PET-OMat-S (machine-learned potential) run on PdNiSi [P-62m] finished: average volume per atom = 12.7 A^3/atom
SevenNet-0 (machine-learned potential) run on TaVN2 [Amm2] finished: average volume per atom = 10.1 A^3/atom
PET-MAD-S 1.6 (machine-learned potential) run on FeB-type TiSi finished: average volume per atom = 14.8 A^3/atom
SevenNet-0 (machine-learned potential) run on BiBa3N [P63/mmc] finished: average volume per atom = 35.7 A^3/atom
PET-OMat-S (machine-learned potential) run on Rb4SnS4 [P-43m] finished: average volume per atom = 35.5 A^3/atom; vs experiment: Rb4SnS4 (P-43n): volume 33.81 Å³/atom (294 K, diffraction)
MACE-MPA-0 (machine-learned potential) run on NbAs [I41md] finished: average volume per atom = 17.5 A^3/atom; vs experiment: volume 17.39 Å³/atom (diffraction)
GGA-PBE run on TaNbTe8 [P422] finished: average volume per atom = 30.4 A^3/atom
GGA-PBE run on antifluorite Na2S finished: average volume per atom = 24.0 A^3/atom; vs experiment: volume 23.39 Å³/atom (diffraction)
GGA-PBE run on rock-salt ZrC [Fm-3m] finished: average volume per atom = 13.1 A^3/atom; vs experiment: volume 12.98 Å³/atom (298 K, diffraction)
GGA-PBE run on Pb2TeS [R-3m] finished: average volume per atom = 31.0 A^3/atom
PET-OMAD-S (machine-learned potential) run on Nb2CN [Imm2] finished: average volume per atom = 10.7 A^3/atom
GGA-PBE run on Sn4GeSeTe4 [R3m] finished: average volume per atom = 31.1 A^3/atom
GFN1-xTB (tight binding) run on luzonite AlGa3As4 [P-43m] finished: average volume per atom = 23.4 A^3/atom
r2SCAN+D3(BJ) run on chalcopyrite-type ZnGeP2 finished: average volume per atom = 19.6 A^3/atom; vs experiment: volume 20.05 Å³/atom (diffraction)
SevenNet-l3i5 (machine-learned potential) run on Sr-åkermanite (Sr2MgSi2O7) finished: average volume per atom = 14.3 A^3/atom; vs experiment: volume 13.81 Å³/atom (293 K, diffraction)
GGA-PBEsol run on TiNbN2 [P4/mmm] finished: average volume per atom = 10.0 A^3/atom